First-principles data

compound & space group & system & measured & method & remark & result \\
\hline
MgGd$_{3}$O & Pm$\bar{3}$m & - & - & HSE06 & not the ground state & formation energy -1.14 eV/atom \\
hafnium trisulfide (HfS$_{3}$) & P2$_{1}$/m & +1.8% shear, axes [100] and [010] & HfS3 (monoclinic ZrSe3-type, P21/m): smallest direct gap 2.3 eV (nanostructure, UV-vis-NIR absorption) & LDA & - & computed minimum direct band gap 0.868 eV \\
Ca2AuN & R-3m, rhombohedral & - & - & SCAN & doubtful: it includes the strain energy of another functional's geometry & formation energy -0.95 eV/atom \\
In$_{2}$CdF$_{4}$ & I4/mmm & - & - & LDA & - & harmonic mean of the directional hole effective masses 0.561 m₀; shear modulus (VRH average) 24.29 GPa; VRH-averaged elastic modulus E 62.67 GPa; elastic constant C$_{11}$ 86.96 GPa; elastic constant C$_{12}$ 56.51 GPa \\
Ca2CdNSb & P4/mmm & - & - & HSE06 & - & softest optical mode frequency at q = 0 (negative if unstable) 36.47 1/cm \\
InSnSb & P3m1 & - & - & rev-vdW-DF2 & - & DOS near E$_{F}$ (about ±0.2 eV) 0.405 states/eV per atom; average electron speed at the Fermi level 8.185 10⁵ m/s; shear modulus (VRH average) 19.53 GPa; VRH-averaged elastic modulus E 49.18 GPa; elastic constant C$_{11}$ 63.27 GPa; elastic constant C$_{12}$ 9.97 GPa \\
HfMnPtRh & F$\bar{4}$3m & - & - & PBEsol & - & DOS near E$_{F}$ (about ±0.2 eV) 0.789 states/eV per atom; average electron speed at the Fermi level 4.475 10⁵ m/s; spin polarisation near the Fermi level -18.91 %; maximum local spin moment 3.886 μ_B \\
ordered Ga$_{0.5}$Al$_{0.5}$N & Pmn2$_{1}$ & - & - & DD-PBE0 & - & computed minimum direct band gap 4.668 eV \\
Mg4AgAl & I422 & - & - & HSE06 & - & softest optical mode frequency at q = 0 (negative if unstable) 95.48 1/cm \\
ordered In$_{0.5}$Al$_{0.5}$As$_{0.75}$Sb$_{0.25}$ & Pmm2 & - & - & PBEsol & without LO-TO splitting & highest Γ-point phonon frequency 345 1/cm \\
LaLi$_{4}$Ag$_{2}$ & I4/mmm & - & - & PBEsol & - & atomic volume 18.5 Å^3/atom \\
ZrAg$_{5}$Sb & P4/mmm & - & - & PBEsol & without LO-TO splitting & highest Γ-point phonon frequency 180 1/cm \\